Simulation summary

| Formula | Symmetry | Case | Method | Remark | Result | experiment |
|---|---|---|---|---|---|---|
| HfNbN$_{2}$ | P-3m1 | - | PET-OMat-S (machine-learned potential) | without LO-TO splitting | highest optical phonon frequency at Γ 648 cm^-1 | - |
| ScIn2AlN4 | Cm | (010) surface, 3.4 Å film | r2SCAN+SOC | doubtful: it includes the strain energy of another functional's geometry | specific surface energy 1.39 J m-2 | - |
| MgZnSSe | P3m1 | Cl substituting for Se, 1 in 9 | PBE+D3 | doubtful: it includes the strain energy of another functional's geometry | energy of substitution 1.15 eV | - |
| In4Ga2Al2Sb3As5 | Pm | - | DFT (LDA) | - | D$_{calc}$ 5.333 g/cm3; average distance from each atom to its closest neighbor 2.541 Å; unit-cell edge length a 7.362 Å; cell length b 4.240 Å; c-axis lattice parameter 14.10 Å; lattice parameter β (conventional cell) 99.97 ° | - |
| spinel ZnGa$_{2}$O$_{4}$ | - | $\mathrm{V_{Zn}}^{0}$, 28 atoms/cell | DFT-PBEsol | - | average outward movement of the atoms coordinating the defect site 0.105 Å; displacement d$_{max}$ of the most displaced host atom 0.109 Å | - |
| Ge$_{4}$NF$_{4}$Cl | Cm | two-dimensional crystal, 2-layer | rVV10 | - | theoretical bandgap 1.55 eV | - |
| HfMoN5Ti2Zr | Cm | - | DFT-PBE | doubtful: it includes the strain energy of another functional's geometry | ΔE$_{mix}$ vs. C2/m Hf$_{2}$ZrTi$_{2}$N$_{5}$ and C2/m Mo$_{2}$ZrTi$_{2}$N$_{5}$ -4.940 meV atom⁻¹ | - |
| GaP | R-3m | neutral Ga-on-P antisite, 28-atom cell | DFT (LDA) | - | net spin magnetisation per cell 0.000 Bohr magnetons; max. atomic spin moment m$_{s}$ 0.000 Bohr magnetons | - |
| HfZrC2 | R-3m | (10-10) surface, 3.8 Å film | DFT-PBEsol | - | E$_{vac}$ − E$_{VBM}$ 3.63 eV | - |
| InBi | P4/nmm | - | MACE-MPA-0 (machine-learned potential) | - | formation energy per atom -0.01 eV/atom | - |
| BN | P-6m2 | sheet, 3 layers | DFT (LDA) | - | energy of cleavage 0.16 J m-2 | - |
| wurtzite GaAs | - | (11-20) slab, film 10.2 angstroms in thickness | r2SCAN+D4 | doubtful: it includes the strain energy of another functional's geometry | specific surface energy 0.75 J m-2 | GaAs (F-43m): surface energy = 0.76 J/m² (single crystal, (110) face, double cantilever beam) |
| WMo$_{2}$Ni$_{2}$ | C2/m | (100) slab, film 11.9 angstroms in thickness | DFT-PBE | - | E$_{vac}$ − E$_{F}$ 4.25 eV | - |
| zincblende MgTe | - | (110) slab, film 11.5 angstroms in thickness | DFT-PBE | - | theoretical bandgap 2.48 eV | bulk MgTe (F-43m): band gap = 3.6 eV |
| cinnabar (HgS) | - | $\mathrm{Al_{Hg}}$, Al doping level: 8.33% | r2SCAN+D3(BJ) | - | unit-cell edge length a 4.125 Å; c-axis lattice parameter 9.582 Å; doped-site bond distance d$_{avg}$, averaged over the 2 nearest neighbours 2.248 Å | - |
| Bi4Sb2Te9 | C2/m | - | PET-OMat-S+D3(BJ) (machine-learned potential) | - | isotropic shear modulus μ (Hill approximation) 16.55 GPa; polycrystalline Young's modulus (Hill) 43.07 GPa; Poisson's ratio (Hill) 0.301 | - |
| In$_{2}$S$_{3}$ | R-3c | (0001) slab, film 5.9 angstroms in thickness | DFT-PBEsol | - | average distance from each atom to its closest neighbor 2.447 Å; height difference between the highest and lowest nuclei in the film 3.188 Å; shortest interatomic distance 2.402 Å | - |
| B4 MgSe | - | (11-20) slab, film 10.5 angstroms in thickness | PET-OMat-S (machine-learned potential) | - | specific surface energy 0.41 J m-2 | - |
| ordered Mg$_{0.4}$Zn$_{0.6}$S | R3m | $\mathrm{Br_{S}}$ (site 5 of 5), Br doping level: 6.67% | DFT (r2SCAN) | - | unit-cell edge length a 3.949 Å; c-axis lattice parameter 47.86 Å; doped-site bond distance d$_{avg}$, averaged over the 4 nearest neighbours 2.703 Å; relative change in volume per atom 3.656 % | - |
| Al$_{6}$As$_{2}$PSb$_{3}$ | Cm | (010) slab, film 12.5 angstroms in thickness | MACE-MPA-0 (machine-learned potential) | - | specific surface energy 0.50 J m-2 | - |
| Cd3SSeTe(010) | Imm2, no. 44 | thickness t = 4.4 Å | PET-OMAD-S (machine-learned potential) | - | specific surface energy 0.27 J m-2 | - |
| SnO2 | P3121 | (0001) surface, 10.4 Å film | HSE06@PBE | - | theoretical bandgap 3.38 eV | bulk SnO2 (tetragonal, P42/mnm): band gap = 3.6 eV |
| TiMo2TaS8 | Pmm2 | neutral Mo vacancy (site 2 of 2), 24-atom cell | DFT (r2SCAN) | - | N(E) within ~0.4 eV of E$_{F}$ 0.482 states/eV per atom | - |
| TaPO$_{5}$ | C2/c | $\mathrm{Sn_{P}}$, site fraction 1/4 | DFT-PBEsol | - | net spin magnetisation per cell 1 Bohr magnetons; max. atomic spin moment m$_{s}$ 0.097 Bohr magnetons | - |
| PbO | Pmn21 | - | PBE+D3(BJ) | - | unit-cell edge length a 3.532 Å; cell length b 5.960 Å; c-axis lattice parameter 3.603 Å; D$_{calc}$ 9.772 g/cm3; average distance from each atom to its closest neighbor 2.248 Å; average interlayer spacing 5.960 Å | PbO (phase not stated): density = 9.35 g/cm³ |
| NiP$_{2}$SnSe$_{6}$ | C2 | two-dimensional crystal, 2-layer | rev-vdW-DF2 | - | energy of cleavage 0.30 J m-2 | - |
| BaSi | - | thin (100)-oriented layer, approx. thickness 8 Å, Sr instead of the outermost Ba | DFT-PBE | - | E$_{vac}$ − E$_{F}$ 3.37 eV | - |
| LaAgHf$_{2}$O$_{6}$ | Pmn2$_{1}$ | $\mathrm{V_{Hf}}^{0}$, relative to the pure elements, supercell of 40 atoms | DFT (r2SCAN) | doubtful: it includes the strain energy of another functional's geometry | ΔE$_{f}$ 13.86 eV | - |
| Si$_{4}$Ge$_{3}$C | P-43m | - | DFT-PBEsol | - | N(E) within ~0.4 eV of E$_{F}$ 0.105 states/eV per atom; isotropic shear modulus μ (Hill approximation) 64.71 GPa; polycrystalline Young's modulus (Hill) 159.6 GPa; ΔE$_{mix}$ vs. F-43m SiGe and F-43m SiC 257.5 meV atom⁻¹; Poisson's ratio (Hill) 0.233; calculated Vickers hardness (empirical relation) 9.772 GPa | - |
| GaN | P63mc | Cd substituting for Ga, under +4.5% of biaxial strain in the (0001) plane, 1 in 18 | DFT-PBE | - | unit-cell edge length a 3.364 Å; c-axis lattice parameter 5.181 Å; doped-site bond distance d$_{avg}$, averaged over the 4 nearest neighbours 2.245 Å; relative change in volume per atom 0.698 % | - |
| HfTiGeSi3 | C2 | - | DFT-PBEsol | - | average volume per atom 15.3 Å³/atom | - |
| demicheleite-(Br) (BiSBr) | - | $\mathrm{Br_{S}}^{0}$, relative to the pure elements, supercell of 24 atoms | r2SCAN+D3(BJ) | - | ΔE$_{f}$ 0.74 eV | - |